Q: What does HSE06 give for ZrSe3 (zirconium selenide) (P21/m, no. 11) (remark: of the electrons alone, at long wavelengths)?
A: The refractive index is 2.73 and the birefringence is 0.812.

Task: estimate the r2SCAN+rVV10 with independent particles and HSE06's gap, at 589 nm result for NaI (sodium iodide) (Fm-3m, no. 225) (cell and ions relaxed in r2SCAN+rVV10).
Answer: refractive index 1.90 and birefringence 0.000
In the lab, NaI (Fm-3m) shows a refractive index of 1.85 (single crystal).

Task: estimate the PBE+D3 result for Al2Be3Si6O18 beryl (remark: of the electrons alone, at long wavelengths).
Answer: refractive index 1.59 and birefringence 0.00359
When it is measured, the refractive index is 1.59 (beryl, at 589 nm, birefringent, single value) and the size of the birefringence is 0.006 (beryl, at 589 nm, uniaxial negative).

Q: What does PBE0 give for rock-salt EuSe (Fm-3m) (remark: of the electrons alone, at long wavelengths)?
A: The refractive index is 2.42 and the birefringence is 0.000.
When it is measured, the refractive index is 2.43 (cubic, at 4f-5d absorption edge).

Q: What does PBE give for chalcopyrite-type ZnGeP2 (remark: of the electrons alone, at long wavelengths)?
A: The refractive index is 3.50 and the birefringence is 0.0531.
In experiments on it, the refractive index is 3.09 (chalcopyrite) and the size of the birefringence is 0.04 (chalcopyrite, approximate).

Q: What does r2SCAN0 give for calcite-type MgCO3 (remark: of the electrons alone, at long wavelengths)?
A: The refractive index is 1.60 and the birefringence is 0.161.
When MgCO3 (R-3c) is measured, the refractive index is 1.65 (magnesite, at 589 nm, mean of the principal indices) and the size of the birefringence is 0.191 (magnesite, at 589 nm, uniaxial negative).

Task: estimate the revPBE+D3 result for rhombohedral KIO3 (remark: of the electrons alone, at long wavelengths).
Answer: refractive index 1.93 and birefringence 0.148
As measured, KIO3 (triclinic, P1) has a refractive index of 1.832 (single crystal, at 500 nm, greatest principal value).

Task: estimate the revPBE result for BaLa2ZnO5 (I4/mcm) (remark: of the electrons alone, at long wavelengths).
Answer: refractive index 2.18 and birefringence 0.0238

Task: estimate the r2SCAN with independent particles and G0W0's gap, at 589 nm result for B1 AgCl (using the r²SCAN-relaxed structure).
Answer: refractive index 2.08 and birefringence 0.000
Experiment gives it a refractive index of 2.071 (cubic, 293 K).

Q: What does LDA give for phenacite (Be2SiO4) (remark: of the electrons alone, at long wavelengths)?
A: The refractive index is 1.70 and the birefringence is 0.0140.
Measurements on Be2SiO4 (R-3) find a refractive index of 1.654 (phenacite, at 589 nm, single listed index) and a size of the birefringence of 0.016 (phenakite, single crystal, at 589 nm).

Q: What does PBE0 give for BaY2CuO5 (barium yttrium copper oxide) (Pnma, no. 62) (remark: of the electrons alone, at long wavelengths)?
A: The refractive index is 2.04 and the birefringence is 0.0508.

Q: What does revPBE+D3 give for ZrTe3O8 (Ia-3, no. 206) (remark: of the electrons alone, at long wavelengths)?
A: The refractive index is 2.25 and the birefringence is 0.000.

Q: What does HSEsol give for Sr2CuO2Cl2 (I4/mmm) (remark: of the electrons alone, at long wavelengths)?
A: The refractive index is 1.97 and the birefringence is 0.144.

Q: What does HSE06+D3 give for wolframite-type MoMgO4 (remark: of the electrons alone, at long wavelengths)?
A: The refractive index is 2.05 and the birefringence is 0.223.
Experimentally, MoMgO4 (C2/m) has a refractive index of 1.84 (powder, at 589 nm, greatest principal value, grain immersion in white light).

Task: estimate the HSEsol result for CuSr2O2Br2 (I4/mmm, no. 139) (remark: of the electrons alone, at long wavelengths).
Answer: refractive index 1.99 and birefringence 0.142

Task: estimate the B3LYP result for BaTe4O9 (C2/c) (remark: of the electrons alone, at long wavelengths).
Answer: refractive index 1.91 and birefringence 0.195